AlSeZr in P4/nmm by PET-OMat-S (machine-learned potential) -> lowest q = 0 optical phonon frequency ν_opt (minus sign if imaginary) 89.37 1/cm
I2SSr2 in R-3m by vdW-DF-cx -> ΔH_f -2.27 eV per atom
Ta5NbSi4 in P4/m by r2SCAN -> atomic volume 15.7 Å³ per atom
NbTa4 in I4/mmm by r2SCAN -> ρ(300 K) 17.5 μΩ-cm
Ba2HfO6Zr in Fm-3m, at 20 GPa by HSE06 -> atomic volume 13.2 Å³ per atom
ordered Mo0.5W0.5O3 in P-1 by PBEsol -> one-third of the trace of the high-frequency dielectric tensor 6.143, zero-frequency electronic refractive index (directional average) 2.478
MgNiO2 in Pmmm, -4.5% uniaxial strain along [001] by HSE06 -> distance from magnesium to the furthest atom in its first coordination sphere 2.117 Å, mean transverse normal strain 1.172 %
CSn7 in P-43m by r2SCAN -> electronic DOS in a window of about ±0.4 eV centered on the Fermi energy 0.322 states/eV per atom, polycrystalline shear modulus in the Voigt-Reuss-Hill approximation 23.09 GPa, Young's modulus (Voigt–Reuss–Hill average) 60.43 GPa, highest Γ-point phonon frequency of the simulation cell 428.2 1/cm, mixing enthalpy (reference states: C and Sn, both in space group Fd-3m) 410.8 meV atom⁻¹, Voigt-Reuss-Hill Poisson ratio ν_VRH 0.308
CoGe2Ir in Pmn2_1, -2% uniaxial strain along [010] by r2SCAN -> lowest q = 0 optical phonon frequency ν_opt (minus sign if imaginary) 73.27 1/cm
GaIr in Pnma by LDA (remark: doubtful: it includes the strain energy of another functional's geometry) -> ΔH_f -0.26 eV per atom; vs lab value: GaIr (Pm-3m): formation enthalpy -86.6 kJ/mol (give or take 0.019, by direct synthesis calorimetry)
Al2BN3 in Cc, +1% biaxial strain in the (100) plane by r2SCAN -> theoretical E_g (direct) 3.863 eV
CuNbPtRh in I-4m2 by r2SCAN+SOC -> electronic DOS in a window of about ±0.2 eV centered on the Fermi energy 0.407 states/eV per atom, mean Fermi velocity ⟨v_F⟩ 5.720 10⁵ m/s
Al2Mg2SeTe4 in P-3m1 by PET-OMAD-S+D3(BJ) (machine-learned potential) -> atomic volume 26.6 Å³ per atom
InBiO4 in Cmmm, +1.5% biaxial strain in the (001) plane, other dimensions held by HSE06 -> theoretical E_gap 0.76 eV
Ba2FN in R-3m by WC -> theoretical E_gap 0.94 eV
TiV2S4Se2 in P-3m1, on the lattice of TiSn2S4Se2 by HISS -> maximum site-projected spin moment 1.883 μB
LaAl2Si2 in P-3m1, +2% biaxial strain in the (0001) plane by PBEsol+D3 -> atomic volume 21.4 Å³ per atom
Na2AlGaTe4 in I-42m by r2SCAN+D3(BJ)-ATM (remark: doubtful) -> static dielectric constant ε_0 15.2
LiNiRhSc in F-43m by r2SCAN (remark: without LO-TO splitting) -> top zone-centre optical mode 416 1/cm
BaCuGaSi2 in I-4m2 by HISS -> theoretical E_gap 0.00 eV
CuKO in Cmcm by HSE06 (remark: doubtful) -> harmonic mean of the directional hole effective masses 0.999 mₑ
InPS3 in Immm by r2SCAN -> one-third of the trace of the high-frequency dielectric tensor 6.170, zero-frequency electronic refractive index (directional average) 2.484
F2NbS2 in P-1 by rev-vdW-DF2 -> ΔH_f -1.94 eV per atom
Al5Ru in Pmmm by PBEsol -> lowest q = 0 optical phonon frequency ν_opt (minus sign if imaginary) 131.5 1/cm
CNVW in P3m1, +1.6% uniaxial strain along [11-20], other dimensions held by HSE06 -> electronic DOS in a window of about ±0.2 eV centered on the Fermi energy 0.086 states/eV per atom
GeNbSiV in Pmm2 by LDA -> electronic DOS in a window of about ±0.2 eV centered on the Fermi energy 0.555 states/eV per atom, mean Fermi velocity ⟨v_F⟩ 4.231 10⁵ m/s
Cd2Mg3S2Te3 in R3m, +2% biaxial strain in the (0001) plane, other dimensions held by HSE06 -> lowest q = 0 optical phonon frequency ν_opt (minus sign if imaginary) 26.44 1/cm
GaIn3Mg2O8 in R-3m, -2.4% biaxial strain in the (11-20) plane by HSEsol+SOC -> theoretical E_g (direct) 3.651 eV
LaAuZnGa2 in I-4m2 by LAK -> electronic DOS in a window of about ±0.2 eV centered on the Fermi energy 0.336 states/eV per atom
InNb6Sn in Pm-3, +1% uniaxial strain along [001] by r2SCAN -> theoretical E_gap 0.00 eV
InNY3 in Pm-3m, +2.25% biaxial strain in the (001) plane by PBEsol -> atomic volume 22.3 Å³ per atom
As2CaCu2La in P-3m1 by PET-OMat-S (machine-learned potential) -> atomic volume 21.0 Å³ per atom